Calculated properties

At the PBEsol level, Zr2Si3C3Sn2 [P3m1] shows an average volume per atom of 16.2 Å³ per atom.
At the PBE level, Cu2NiSn [Fm-3m] shows a heat of formation of 0.04 eV/atom. When Cu2NiSn (alloy, Fm-3m) is measured, the formation enthalpy is -56.39 kJ/mol (298 K, tin solution drop calorimetry).
According to PBE, K3MnAs2 [Ibam] has a net spin moment of 0.67 μB/atom.
According to rigid-ion Morse (force field), CoAl2O4 [Fd-3m] (+1.2% biaxial strain in the (001) plane) has a lowest ω_opt(Γ) (< 0 if imaginary) of 186.8 cm-1.
According to GFN1-xTB (tight binding), Ge [Ia-3] (at 4 GPa) has an average volume per atom of 21.4 Å³ per atom. When Ge (Fd-3m) at ambient pressure is measured, the volume is 22.64 Å³/atom (298 K, diffraction).
According to PBE, SnGeSi2P4 [I-4] has a heat of formation of 0.07 eV/atom.
At the PBEsol level, a sheet of CdZnF4 shows a mean distance to the closest neighbouring atom of 2.079 angstrom, a geometric thickness (center to center of the outermost atoms) of 2.023 angstrom, a unit cell dimension a of 3.275 angstrom, a cell parameter along the b axis of 5.732 angstrom and a mean distance between the fluorine site and the 3 closest atoms of 2.148 angstrom.
At the PBEsol level, CdSnO3 [C2/m] (-2.4% biaxial strain in the (100) plane, other dimensions held) shows an average electron effective mass of 0.19 mₑ.
According to PBE, BVO4 [I-4] (at 2 GPa) has a calculated Eg of 2.88 eV.
According to PET-OMat-S (machine-learned potential), TaW4 [C2/m] (-1.2% biaxial strain in the (001) plane) has an elastic strain energy of 6.184 meV atom⁻¹ and a direction-averaged in-plane stress σip (positive for tension) of -5.021 GPa.
At the PBE level, Li2NbAsO6 [R3] (+3% uniaxial strain along [0001]) (remark: doubtful) shows a directionally averaged hole effective mass (harmonic mean) of 2.283 mₑ.
According to PBE, elpasolite Cs2LiLaCl6 [Fm-3m] has a heat of formation of -2.18 eV/atom.
According to PBE, ordered W0.5Mo0.5S2 [Cm] (-3.6% biaxial strain in the (100) plane) (remark: doubtful) has an average electron effective mass of 0.50 mₑ.
At the GFN1-xTB (tight binding) level, Al5BP6 [Cm] shows an average volume per atom of 19.8 Å³ per atom.
At the SevenNet-0 (machine-learned potential) level, Sb2Ti2O7 [Fd-3m] shows an arithmetic mean of the Voigt and Reuss shear moduli of 64.81 GPa, a Young's modulus (Voigt–Reuss–Hill average) of 172.2 GPa, a c11 of 271.0 GPa, a c12 of 115.0 GPa, a c44 of 57.24 GPa and a ν (Hill average) of 0.328.
According to PBEsol, Nb5N6 [P6_3/mcm] has a heat of formation of -1.34 eV/atom.